First-principles data

According to PBEsol, monoclinic Pb4SnS5 (space group No. 12) has a volume of 25 Å³/atom. At the PET-OMat-S (machine-learned potential) level, neutral antisite Pd on the Si sublattice in tetragonal PtPdSi (space group No. 119) (pure-element reservoirs, 24-atom supercell) (remark: doubtful) shows a formation energy of 2.4 eV. According to LDA, vanadium dioxide(R) has a density of states within about 0.2 eV of the Fermi level of 0.565 states/eV per atom, a spin polarisation near the Fermi level of 65.55 % and a largest spin moment on one atom of 0.931 μB. At the PBEsol level, the (0 0 1) HT-clinoenstatite magnesium metasilicate surface (4.9 Å thin film) shows a mean distance to the nearest neighbour of 1.698 Å, a distance between the film's outermost nuclei of 3.654 Å and a shortest distance between two atoms of 1.603 Å. At the SevenNet-l3i5 (machine-learned potential) level, InGa5Al2P8 (space group I-4) shows a bulk modulus of 72 GPa. According to WC, TaW2C3 (space group Pm) has a density of states within about 0.4 eV of the Fermi level of 0.465 states/eV per atom. According to LDA, the (1 1 0) tetragonal RuNiAl2 surface (space group No. 123) (10.5 Å thin film) has a density of states within about 0.2 eV of the Fermi level of 0.556 states/eV per atom. According to LDA, a neutral O interstitial in SnSi2Ge3 (space group P3m1) (24-atom cell, from the pure elements) (remark: doubtful: it includes the strain energy of another functional's geometry) has a formation energy of -2.8 eV. According to LDA, a (11-20) slab of rhombohedral CdGeO3 (cadmium metagermanate) (space group No. 167) (7.9 Å thin film) has an ionization energy of 6.9 eV. At the LDA level, rhombohedral InSc2AlO6 (space group No. 146) shows a volume of 11 Å³/atom. According to PBE, the (10-10) surface of In3Al3SbP2As3 (space group P31m) (6.2 Å film) has an electron affinity of 4.3 eV. According to PBE, orthorhombic WMoCuAl5 (space group No. 65) (with +1.5% equibiaxial strain parallel to (110) in the ordered crystal's frame) has a density of states within about 0.4 eV of the Fermi level of 0.191 states/eV per atom. At the PBEsol level, an isolated sheet of VSnSeS3 (remark: doubtful: the average over energy may be far from the value at the Fermi level itself, and can even change the other way) shows a density of states within about 0.4 eV of the Fermi level of 0.468 states/eV per atom. According to LDA, monoclinic Li4Al3GaO8 (space group No. 5) has a mean electron effective mass of 0.47 m_e. At the MACE-MPA-0 (machine-learned potential) level, the (10-10) wurtzite zinc telluride surface (space group No. 186) (3.7 Å thin film) shows a surface energy of 0.2 J/m2. In experiments on ZnTe (F-43m), the surface energy is 0.56 J/m² ((110) face, fracture energy, fracture experiments). According to PBE, a sheet of CrBr3 (space group R-3) (2 layers) has a largest spin moment on one atom of 2.761 μB. According to PBE, the (0 0 1) orthorhombic Ti2Pd3 surface (space group No. 63) (6.8 Å thin film) (remark: doubtful: it includes the strain energy of another functional's geometry) has a surface energy of 1.6 J/m2. At the LDA level, tetragonal Ni3AgIn8 (space group No. 89) (remark: doubtful: it includes the strain energy of another functional's geometry) shows an energy of mixing from AgIn2 and NiIn2 in the I4/mcm structure of 24.18 meV/atom. At the r2SCAN level, a neutral O interstitial defect in rhombohedral ZrSiC2 (space group No. 160) (supercell of 64 atoms) shows a largest shift of a host atom of 0.564 Å. At the MACE-MPA-0 (machine-learned potential) level, trigonal PtCu5 (space group No. 164) shows a bulk modulus of 153 GPa. According to PBE, K3TlCl4 (space group Pm-3m) has a longitudinal speed of sound in a polycrystal of 3.140 km/s, a transverse speed of sound in a polycrystal of 1.726 km/s and an elastic Debye temperature of 178.4 K. At the SCAN level, a neutral Li interstitial defect in rhombohedral MgZnO2 (space group No. 166) (supercell of 28 atoms) shows a calculated widest gap near the Fermi level of 3.211 eV and a calculated gap between filled and empty levels of 0.000 eV. As measured, Mg0.5Zn0.5O (alloy) has a band gap of 4.5 eV (film, metastable solid solution). According to PBE, ferroelectric lithium niobate has a volume of 11 Å³/atom. As measured, it has a volume of 10.62 Å³/atom (diffraction). According to HSE06@PBE, cubic ZnO (zinc oxide) (space group No. 216) has a calculated band gap of 2.3 eV. Measurements on ZnO (F-43m) find a band gap of 3.27 eV (zinc blende).